Calculated properties

When molybdenum dichloride dioxide (MoO2Cl2) (No. 36) (pH: 7) is calculated with a Pourbaix diagram (r2SCAN, with tabulated energies of ions and oxides), the Pourbaix decomposition energy at pH 7 and 1.23 V is 0.55 eV atom⁻¹, the fraction of non-O, non-H atoms dissolved or released as gas at pH 7 and 1.23 V is 100 % and the volume ratio of oxygen-containing solid products to the parent phase at pH 7 and 1.23 V is 0.0.
When the (11-2) face of Ca2Sr2BaGe2N6 (No. 12) is calculated with DFT-r2SCAN, the surface energy per unit area is 0.80 J/m².
We ran TASK on SnS2 (R-3m) and found that its calculated difference between the minimum direct gap and the fundamental gap with the TASK functional is 0.32 eV.
We ran DFT-r2SCAN on YSbO4 (No. 13) and found that its elastic shear modulus is 71 GPa and its Young's modulus E is 178 GPa.
We ran DFT-HSE06 on thallium bismuth sulfide (TlBiS2) (No. 166) and found that its calculated minimum direct band gap is 0.83 eV. Experimentally, TlBiS2 (R-3m) has a band gap of 0.4 eV.
When sodium iridium oxide (NaIrO2) (No. 166) is calculated with DFT-r2SCAN, the heat of formation is -1.17 eV atom⁻¹.
When hafnium gallium carbide (Hf2GaC) (No. 194) (element: Ga) is calculated with r2SCAN, harmonic, the single-axis r.m.s. atomic displacement √⟨u²⟩ of Ga at T = 298 K (r2SCAN meta-GGA) is 0.105 Å.
When niobium dioxide (NbO2) (No. 14) is calculated with DFT-r2SCAN, the net magnetic moment μ is 0.00 μB per atom.
When the Sc-Ni-In compound ScNi4In (No. 216) is calculated with DFT-r2SCAN, the hyperbolic window width ΔE is 0.00 eV, the chroma C* is 4, the L* colour parameter is 77, the CIELAB red–green component is 2, the b* (yellowness/blueness) is 3 and the plasma energy (minimum over polarisation directions) is 3.51 eV.
We ran HSE06+D3 on PbLi2SiTe4 (No. 121) and found that its mean atomic volume is 27.0 A^3/atom.
When GeWO4 (Pna21) (start: r²SCAN) is calculated with G0W0@r2SCAN, the lowest direct QP gap from one-shot GW starting from r2SCAN is 2.71 eV and the ΔEg (direct minus fundamental, G0W0 from r²SCAN) is 0.03 eV.
When TiZr3O4S4 (No. 146) is calculated with DFT-r2SCAN, the elastic shear modulus is 57 GPa and the Young's modulus E is 151 GPa.
We ran r2SCAN+U on manganese(II) fluoride (MnF2) (No. 29) and found that its bulk modulus B0 is 97 GPa. Experiment gives MnF2 (rutile, P42/mnm) a bulk modulus of 88.3 GPa (single crystal, 293 K, from measured elastic constants, ultrasonic light diffraction).
When calcium cobalt oxide (CaCo5O10) (No. 15) is calculated with r2SCAN+U, the mean atomic volume is 11.7 A^3/atom.
We ran Boltzmann equation in PET-MAD, on a structure that the potential relaxed and DFT didn't on tin silicide (SnSi5) (No. 164) (temperature: 300) and found that its mean LTC at 300 K (phonon Boltzmann equation, machine-learned force field) is 32.65 W/(m K), its largest eigenvalue of the κl tensor at 300 K (MLIP + BTE) is 42.72 W/(m K), its lowest directional lattice thermal conductivity at 300 K from the Boltzmann transport equation with a machine-learning interatomic potential is 12.50 W/(m K), its ratio of largest to smallest principal lattice thermal conductivity at 300 K from the phonon Boltzmann equation with a machine-learnt potential is 3.42, its mean phonon thermal conductivity κph at 300 K for isotopically pure material (Boltzmann transport, machine-learned force field) is 35.57 W/(m K) and its mode-averaged relative phonon linewidth ⟨Γ/ω⟩ (MLFF + BTE, 300 K) is 0.34 %.
We ran DFT-r2SCAN on the (118) face of Pd-Ag-Au compound PdAgAu (No. 141) and found that its surface energy per unit area is 1.22 J/m².
We ran Boltzmann equation in PET-MAD, on a structure that the potential relaxed and DFT didn't on YTa3O6 (P63/mcm) (temperature: 300) and found that its mean LTC at 300 K (phonon Boltzmann equation, machine-learned force field) is 23.86 W/(m K), its largest eigenvalue of the κl tensor at 300 K (MLIP + BTE) is 30.66 W/(m K), its lowest directional lattice thermal conductivity at 300 K from the Boltzmann transport equation with a machine-learning interatomic potential is 10.24 W/(m K), its ratio of largest to smallest principal lattice thermal conductivity at 300 K from the phonon Boltzmann equation with a machine-learnt potential is 2.99, its mean phonon thermal conductivity κph at 300 K for isotopically pure material (Boltzmann transport, machine-learned force field) is 24.14 W/(m K) and its mode-averaged relative phonon linewidth ⟨Γ/ω⟩ (MLFF + BTE, 300 K) is 0.48 %.
We ran r2SCAN, Reuss's bound at 300 K on the Nb-Ni compound Nb2Ni (No. 140) and found that its bulk modulus in the Reuss approximation at T = 300 K from the r2SCAN meta-GGA is 197.7 GPa.
We ran DFT-r2SCAN on aluminum diboride (AlB2) (No. 166) and found that its spin polarization P of the electric current (P < 0 for minority spin) is 0.00 %, its lowest plasma frequency ωp along any direction is 7.48 eV, its free-carrier plasma frequency along the direction where it is highest is 8.36 eV, its resistivity–mean free path product is 8.8 10⁻¹⁶ Ω m², its resistivity × electron MFP, best axis is 7.9 10⁻¹⁶ Ω m² and its resistivity × electron MFP, worst axis is 9.3 10⁻¹⁶ Ω m².
When the Ca-Pd compound Ca8Pd (No. 225) is calculated with r2SCAN, for the best-conducting or the mean polarisation, the energy of the lowest-lying plasmon mode for the most conducting or the mean polarization is 4.26 eV.
We ran isotropic Eliashberg theory in r2SCAN on scandium niobium carbide (ScNb5C6) (No. 12) (spin-orbit: if heavy) and found that its r2SCAN superconducting transition temperature from isotropic Eliashberg theory including any spin-orbit correction is 7.9 K.
We ran r2SCAN+rVV10 on Al2GeSe4 (No. 5) and found that its bulk modulus B0 is 35 GPa.
We ran DFT-r2SCAN on the (110) face of Ti3ZrCa4Si4O20 (No. 2) and found that its surface energy per unit area is 0.80 J/m².
When titanium cobalt boride (TiCoB) (No. 63) is calculated with PBEsol, Reuss's bound at 300 K, the Reuss lower bound on the bulk modulus at T = 300 K from GGA-PBEsol is 211.8 GPa.
When the (100) face of InTeSe (No. 14) is calculated with r2SCAN+rVV10, the ionization energy is 5.53 eV.
We ran r2SCAN+rVV10 on AuIn3Te5 (C222) and found that its phonon thermal conductivity κph in the direction where it is highest, from the Boltzmann equation with r2SCAN at 300 K is 0.43 W/(m K).
When orthorhombic perovskite strontium hafnate (No. 62) is calculated with DFT-r2SCAN, the calculated VBM–CBM gap is 4.78 eV. As measured, SrHfO3 (Pnma) has a band gap of 6.1 eV (film, spectroscopic ellipsometry).
We ran DFT-r2SCAN on the (0001) face of praseodymium zinc phosphide (PrZn3P3) (No. 194) (remark: may be polar) and found that its surface energy per unit area is 0.67 J/m².
When the Co-Ir-Pt compound Co4IrPt (No. 123) is calculated with DFT-r2SCAN, the heat of formation is 0.00 eV atom⁻¹.
When ordered Sn0.5Ge0.5O2 (No. 13) (temperature: 300, bands: hse06, carriers: electrons, doping: 19) is calculated with AMSET (r2SCAN's bands fitted to HSE06's, with spin-orbit coupling), the AMSET-calculated electron mobility μe at 300 K is 341 cm² V⁻¹ s⁻¹, the electron mobility μe at 300 K along the second-highest-mobility axis (AMSET) is 336 cm² V⁻¹ s⁻¹, the polar optical phonon (POP) fraction of intrinsic electron scattering at 300 K is 94 %, the electron POP scattering rate at 300 K (undoped crystal) is 20.3 per ps, the μe (n = 10¹⁹ cm⁻³, 300 K, AMSET) is 206 cm² V⁻¹ s⁻¹ and the n-type electrical conductivity from AMSET at a carrier density of 10¹⁹ cm⁻³ and T = 300 K is 330 S/cm.
When the Re-Pt compound RePt2 (No. 164) is calculated with DFT (LDA), the density is 21.95 g/cm3, the E_compound − E_competing phases is 89 meV atom⁻¹ and the DOS at EF is 0.93 per eV per atom.
When lithium calcium indium arsenide (LiCa4InAs4) (No. 4) is calculated with DFT-r2SCAN, the heat of formation is -1.20 eV atom⁻¹.